MnZr(BO$_3$)$_2$ [R-3, no. 148] by GGA-PBE -> calculated direct band gap 2.39 eV
Rb2MgSiS4 [C2] by r2SCAN+rVV10 -> crystallographic density D$_x$ 2.61 g/cc, signed distance to the hull of all other phases (positive above) 31 meV atom⁻¹, cohesion energy 3.96 eV atom⁻¹
Ba3P14 [C2/m] by r2SCAN+rVV10 -> calculated band gap 1.05 eV
wurtzite MgTe by r2SCANh -> calculated direct band gap 3.65 eV, crystallographic density D$_x$ 3.75 g/cc; vs measured: band gap 3.49 eV (β, wurtzite, direct), density 3.85 g/cm³ (wurtzite)
SrCoO$_2$ [I-42d, no. 122] by r2SCAN+U -> enthalpy of formation -2.07 eV atom⁻¹
Na3Ni5O10Br2 [P1] by r2SCAN+rVV10 -> enthalpy of formation -1.21 eV atom⁻¹
ordered Ge$_{0.75}$Si$_{0.25}$O$_2$ [Cmmm, no. 65] by r2SCAN meta-GGA -> incompressibility 266 GPa
EuSeO$_3$ [R3m, no. 160] by r2SCAN meta-GGA -> enthalpy of formation -1.85 eV atom⁻¹
orthorhombic CuGeO3 [Pmma] by PBEsol+DMFT at 600 K -> magnetic-ion contribution to the states at the poorer edge of that gap 0.0 %
La$_2$GeI$_2$ [R-3m, no. 166] by rev-vdW-DF2 -> crystallographic density D$_x$ 5.41 g/cc, signed distance to the hull of all other phases (positive above) -10 meV atom⁻¹
Cs$_2$AgRhCl$_6$ [Fm-3m, no. 225] by HSE06 with spin-orbit coupling -> direct–fundamental bandgap difference ΔE$_g$ in HSE06 with SOC 0.00 eV
Ba2MnNbO6 [I4/mmm], double counting: following, kelvin: 600 by PBEsol+DMFT at 600 K -> magnetic-ion contribution to the states at the poorer edge of that gap 57 %
Ti$_3$Nb$_4$Mo$_2$Se [Cmcm, no. 63] by r2SCAN meta-GGA -> calculated band gap 0.00 eV
ScRu$_2$Si$_2$ [Pbcm, no. 57], spin-restricted by r2SCAN meta-GGA -> DOS at the Fermi level 0.654 per eV per atom
Sc$_3$Cu$_4$Ge$_2$ [P-62m, no. 189], spin-restricted by r2SCAN meta-GGA -> average volume per atom 15.8 Å³/atom
LiBe$_2$(BO$_3$)F$_2$ [P1, no. 1] by GGA-PBE -> average volume per atom 12.8 Å³/atom
Mg$_2$AlO$_2$(BO$_3$) [P2/m, no. 10] by r2SCAN meta-GGA -> enthalpy of formation -3.02 eV atom⁻¹
Ba2CaSeO6 [Fm-3m] by GGA-PBE -> calculated band gap 2.13 eV
Na$_2$SO$_3$ [P-3, no. 147], compare: mixture by GGA-PBE -> PBE-optimized volume 13.81 Å³/atom, formation energy (DFT-PBE) -1.658 eV atom⁻¹; vs measured: volume 13.10 Å³/atom (diffraction), formation enthalpy -263.1 kcal/mol (298 K)
Co2Be7Si2 [R3m] by GGA-PBE -> net magnetic moment μ 0.00 μB per atom
Nb$_3$B$_8$ [Fmmm, no. 69] by GGA-PBE -> net magnetic moment μ 0.00 μB per atom
TbMg$_7$ [R-3m, no. 166], spin-restricted by GGA-PBE -> enthalpy of formation -0.02 eV atom⁻¹
Na5Fe2Au3O10 [C2/m] by r2SCAN+U -> average volume per atom 13.2 Å³/atom
ordered TeI$_{0.75}$Cl$_{0.25}$ [P-1, no. 2] by r2SCAN+D4 -> net magnetic moment μ 0.00 μB per atom
quadruple perovskite Cu3Fe4NdO12 by r2SCAN+U (remark: 4f levels left out) -> calculated band gap 1.02 eV
Ta3B [Cmcm] by r2SCAN meta-GGA -> shear modulus 112 GPa, Young's modulus (Y) 290 GPa
MgCr$_2$VS$_6$ [R-3, no. 148] by r2SCAN+rVV10 -> average volume per atom 17.9 Å³/atom
LaLuSe$_3$ [Cmcm, no. 63] by HSE06 hybrid DFT -> calculated direct band gap 1.66 eV
K$_2$CuTaS$_4$ [Fddd, no. 70] by r2SCAN+rVV10 -> net magnetic moment μ 0.00 μB per atom
(PH$_3$Cl$_2$)(BrCl) [Cm, no. 8] by r2SCAN+D3 -> enthalpy of formation -0.36 eV atom⁻¹
WReO$_5$(OH) [Pm, no. 6] by r2SCAN meta-GGA -> enthalpy of formation -1.83 eV atom⁻¹
LiTcIr$_2$ [P-6m2, no. 187] by r2SCAN meta-GGA -> calculated band gap 0.00 eV